Calculated properties

PdHf4 (I4/mmm, no. 139) by r2SCAN => a-axis length 3.201 Å, cell parameter along the c axis 20.05 Å
BaGaAl (P4/nmm), Hg substituting for Ga, 1 in 8 by r2SCAN (remark: doubtful: the k-mesh, or the interpolation on it, may be too coarse) => a-axis length 4.533 Å, cell parameter along the c axis 8.222 Å, change in average atomic volume 0.692 %
AgCa2N (Cmcm, no. 63) by r2SCAN => a-axis length 3.566 Å, unit-cell edge length b 18.41 Å, cell parameter along the c axis 4.914 Å
GaMg2Y3 (C2/m, no. 12) by r2SCAN => a-axis length 9.086 Å, unit-cell edge length b 5.243 Å, cell parameter along the c axis 6.457 Å, density ρ 4.157 g/cc, average nearest-neighbor distance ⟨dNN⟩ 3.177 Å, avg. distance from Mg to its 14 NNs 3.425 Å
Ga2In6Te3Se5 (P3m1, no. 156) by rVV10 => a-axis length 4.171 Å, cell parameter along the c axis 33.67 Å
hexagonal InNi3, In-site Ti (Ti_In), 1 out of 6 by PBEsol => a-axis length 5.222 Å, cell parameter along the c axis 4.163 Å, average nearest-neighbor distance at the 12-coordinate dopant site 2.564 Å, change in average atomic volume -1.692 %
AgZn2Ga (P4/mmm), Cu substituting for Zn, 1 in 16 by r2SCAN => a-axis length 3.426 Å, cell parameter along the c axis 5.339 Å, average nearest-neighbor distance at the 10-coordinate dopant site 2.706 Å, change in average atomic volume -0.832 %
CdBe3S4 (P-43m, no. 215) by HSE06 => a-axis length 5.126 Å, density ρ 3.301 g/cc, average nearest-neighbor distance ⟨dNN⟩ 2.192 Å, avg. distance from Cd to its 4 NNs 2.436 Å
HgCN2 (P21/c, no. 14), N-site As (As_N) (3-fold site), 1 out of 16 by rVV10 => a-axis length 5.546 Å, unit-cell edge length b 7.176 Å, cell parameter along the c axis 7.242 Å, average distance from the dopant site to its nearest neighbor 1.905 Å, change in average atomic volume 7.304 %
Mo4W2Ta3 (P-3m1, no. 164), Ta-site Ti (Ti_Ta) (14-fold site), 1 out of 12 by r2SCAN => a-axis length 4.512 Å, cell parameter along the c axis 8.311 Å, average nearest-neighbor distance at the 14-coordinate dopant site 2.950 Å, change in average atomic volume -0.352 %
InZnAsSe (R3m, no. 160) by r2SCAN => a-axis length 4.192 Å, cell parameter along the c axis 20.37 Å
Sb2Se2Te (R3m, no. 160) by r2SCAN+rVV10 => a-axis length 4.119 Å, cell parameter along the c axis 29.59 Å; vs expt.: a = 4.112, c = 29.495 Å (diffraction)